Calculations on Li$_2$GaBSe$_4$ [I$\bar{4}$] with MACE-MPA-0 (machine-learned potential) yield a volume of 21.3 Å³/atom. With HISS, we obtain for AgPbSeF [P4/nmm] (under biaxial strain of -1.5% in the (001) plane, other dimensions fixed) a calculated band gap of 2.30 eV. Calculations on AuAlSe$_2$ [I$\bar{4}$2d] with PET-MAD-S 1.6 (machine-learned potential) yield a volume of 24.1 Å³/atom. With PET-OMat-S (machine-learned potential), we obtain for Y6AlGaN2 [Fm-3m] (+4.5% shear strain between [110] and [001]) a lowest optical phonon at the zone centre (negative if imaginary) of 44.34 cm⁻¹. Calculations on Ta$_3$WAs$_4$ [C2] with r²SCAN+SOC yield a volume of 17.0 Å³/atom. With r2SCAN, we obtain for K$_2$SnWO$_6$ [Fm$\bar{3}$m] a lowest optical phonon at the zone centre (negative if imaginary) of 143.7 cm⁻¹, a mean lattice thermal conductivity at 300 K of 14.69 W/(m K) and a mean lattice thermal conductivity at 300 K with a single isotope of each element of 14.95 W/(m K). With HSE06, we obtain for TaNi$_3$Al$_2$ [P4/mmm] (remark: doubtful: it includes the strain energy of another functional's geometry) an energy of formation of -0.52 eV/atom. In the lab, Mg2Si (Fm-3m) at ambient pressure shows a volume of 21.22 Å³/atom (diffraction). With HSE06, we obtain for antifluorite Mg$_2$Si (under an applied pressure of 6 GPa) a volume of 19.4 Å³/atom.